HSE06+D3 run on barium chloroiodide (BaICl) [P63/mmc] finished: calculated band gap = 4.02 eV
r2SCAN+rVV10 run on Ba3PdS5 [P63/mcm] finished: largest atomic moment = 0.43 μB, magnetisation = 0.05 T, size of the spin polarisation at Fermi level = 19 %, lead of parallel spins over the best other order = 3 meV per magnetic atom
r2SCAN run on MnCrVS3 [Cc] finished: net moment = 0.00 μB per atom
PBE run on Li2ZrTeO6 [R3] finished: energy of formation = -2.08 eV per atom
optB86b-vdW run on ordered Sn0.5Ge0.5S [R3m] finished: net moment = 0.00 μB per atom
PBE run on Ta2MoN [P63/mmc] finished: volume = 14.4 Å³ per atom
r2SCAN run on YbIr2Si2 [I4/mmm] finished: largest atomic moment = 0.26 μB, magnetisation = 0.04 T, size of the spin polarisation at Fermi level = 50 %, lead of parallel spins over the best other order = 2 meV per magnetic atom
r2SCAN run on CuTa2S4 [R3m] finished: density = 7.31 g/cm³, energy above competing phases = 24 meV/atom, cohesive energy = 5.57 eV/atom, states at Fermi level = 0.31 per eV per atom
r2SCAN run on B2 TiRu finished: energy of formation = -0.84 eV per atom [observed: formation enthalpy = -154 kJ/mol, or -0.7981 eV/atom (calorimetry)]
GW (G0W0 from r2SCAN) run on high-temperature barium metasilicate, start: r²SCAN finished: calculated band gap = 7.50 eV
r2SCAN run on Li4MgIrO6 [C2] finished: largest atomic moment = 1.17 μB, magnetisation = 0.00 T, lead of parallel spins over the best other order = -34.6 meV per magnetic atom
PBEsol+DMFT at 600 K, paramagnetic run on rutile-type rhodium dioxide, double counting: following, kelvin: 600 finished: paramagnet's gap by DMFT = 0.0 eV, mass enhancement by DMFT = 1.3, electronic heat capacity coefficient γ by DMFT, per formula unit = 6.3 mJ/(mol K²), paramagnet's largest lasting local moment along one axis by DMFT = 0.3 μB, largest instantaneous local moment along one axis by DMFT = 1.36 μB
r2SCAN+U run on LiMn(CO3)2 [P-1], element: Li finished: mean binding energy of Li in the voids = 3.43 eV per atom, mean voltage on filling with Li = 3.43 V, swelling on filling with Li = 16.9 %, energy above rivals once filled with Li = 16 meV per atom
HSE06 run on cubic sodium sulfide finished: calculated band gap = 3.57 eV
DD-r2SCANH with spin-orbit coupling run on Li2CdGeSe4 [I-4] finished: excess of the least direct gap over the band gap by DD-r2SCANH = 0.01 eV
r2SCAN+U run on manganese tetraborate (MnB4O7) [R-3] finished: energy of formation = -2.56 eV per atom